Simulation summary

Zn3Hf5(110) surface [P4/mmm], thickness t = 9.0 Å
functional: DFT (r2SCAN)
density of states within about 0.2 eV of the Fermi energy: 0.924 states/eV per atom

Fr2HCl [R-3m]
functional: DFT (r2SCAN)
CBM effective mass: 0.46 m₀

Ni8PdFeMn2 [Amm2], neutral Fe_Ni center (site 5 of 5), periodic cell with 24 atoms
functional: PBEsol+DMFT
max. long-lived d moment (PM state): 3.632 μ_B
maximum equal-time d-shell moment: 3.771 μ_B

Ta2CSeTe [P3m1], P_C center, site fraction 1/7
functional: r2SCAN+D3(BJ)
unit-cell edge length a: 3.406 Å
cell length c: 9.321 Å
mean dopant-site bond length (CN = 6): 2.445 Å
change in cell volume per atom: 2.417 %

YCuSe2 [P21/c], La substituting for Y, 1 in 8
functional: r2SCAN+SOC
remark: doubtful: it includes the strain energy of another functional's geometry
energy of substitution: -0.39 eV

ordered MgTe0.5Se0.5 [P4/mmm]
functional: hybrid DFT (HSE06)
density: 4.552 g cm⁻³
average nearest-neighbor distance: 2.848 Å
average distance d_avg from Se to the 6 nearest atoms: 2.855 Å
average distance d_avg from Te to the 6 nearest atoms: 2.855 Å

AlCuTe2 [I-42d], Ta_Al center, site fraction 1/8
functional: HISS
calculated maximum gap around the Fermi energy: 1.645 eV
calculated occupied-unoccupied gap: 1.645 eV
total magnetic moment per cell: 2 μ_B
maximum atom-resolved spin moment: 1.393 μ_B
measured: undoped AlCuTe2 (I-42d): band gap = 2.06 eV

Ba2Se3 [I41md], (110) surface, 10.7 Å film
functional: rev-vdW-DF2
remark: doubtful: it includes the strain energy of another functional's geometry
surface energy per unit area: 0.48 J/m^2

InSbSe3(100) surface [Pnma], thickness t = 10.1 Å
functional: hybrid DFT (HSE06)
E_vac − E_CBM: 4.67 eV

TiWRh3Co3 [P-4m2], neutral W-on-Co antisite (next to 2 Co, 6 Rh, 2 Ti and 2 W), 32-atom cell, from the pure elements
functional: r2SCAN+rVV10
E_f: 0.91 eV

Al3CuRu [I4mm], neutral Ru_Cu center, periodic cell with 25 atoms
functional: MS-B86bl
density of states within about 0.4 eV of the Fermi energy: 0.214 states/eV per atom

Nb5SiAs2 [I4/mcm]
functional: PET-MAD-S 1.6 (machine-learned potential)
lowest Γ-point phonon frequency excluding acoustic modes (imaginary reported as negative): 70.72 1/cm